Calculated properties

Task: estimate the MACE-MPA-0 (machine-learned potential) result for a neutral P interstitial in Ga6PSb5 (space group Pmm2) (24-atom cell, from the pure elements).
Answer: formation energy 1.35 eV

Q: What does r2SCAN+SOC give for PdAuSnSb (space group P3m1)?
A: The density of states within about 0.2 eV of the Fermi level is 0.376 states/eV per atom and the mean Fermi velocity is 8.872 10⁵ m/s.

Q: What does PBEsol+DMFT give for a (001)-cut slab of CaPdIn$_2$ (about 8 Å thick)?
A: The largest lasting moment of a d shell in the paramagnet is 0.000 μB, the largest instantaneous moment of a d shell is 0.613 μB and the mass enhancement of the quasiparticles is 1.002.

Q: What does rev-vdW-DF2 give for monoclinic Sb$_4$Sc$_3$BiSe$_6$Te$_6$ (space group Pm)?
A: The formation energy is -0.69 eV per atom.

Q: What does HSE give for orthorhombic Ni$_2$SnAs(001) (space group Pmmn) (13.0 Å film) (remark: doubtful: it includes the strain energy of another functional's geometry)?
A: The surface energy is 1.12 J/m².

Q: What does SCAN+rVV10 give for NaCl-type radium oxide(110) (16.0 Å film)?
A: The electron affinity is 1.06 eV.

Experimentally, SiS2 (I-42d) has a volume of 21.34 Å³/atom (diffraction).
Task: estimate the r2SCAN+D3(BJ) result for SiS2 (space group P21/c).
Answer: volume 22.8 Å³ per atom

Q: What does GGA-PBEsol give for tetragonal CaCuAs(110) (space group I4$_1$md) (5.8 Å film)?
A: The ionization energy is 3.96 eV.

Q: What does HISS give for a Co-for-Ni substitution (CoNi) (next to 4 Ni and 8 Pt) in monoclinic NiPt (space group C2/m) (1 in 16) (remark: doubtful: the cells may be in different spin or electronic states, so their differences needn't come from the stated change)?
A: The density of states within about 0.4 eV of the Fermi level is 0.298 states/eV per atom, the spin polarisation near the Fermi level is -18.46 %, the net spin moment of the cell is 20.75 μB and the largest spin moment on one atom is 2.459 μB.

Q: What does mBJ give for a Bi-for-Te substitution (BiTe) (site 3 of 7) in monoclinic HgZn$_7$SeTe$_7$ (space group Pm) (1 in 14)?
A: The computed gap between filled and empty levels is 0.000 eV.

Task: estimate the r2SCAN-L result for a Cl-for-O substitution (ClO) (site 4 of 4) in monoclinic Ba$_2$ZnSi$_2$O$_7$ (space group C2/c) (1 in 14).
Answer: net spin moment of the cell 1 μB and largest spin moment on one atom 0.220 μB

Q: What does HSEsol give for a neutral Sc-on-Ti antisite (ScTi) in monoclinic Sc$_3$Ti$_2$TaN$_6$ (space group C2/m) (36-atom cell)?
A: The density of states within about 0.4 eV of the Fermi level is 0.235 states/eV per atom.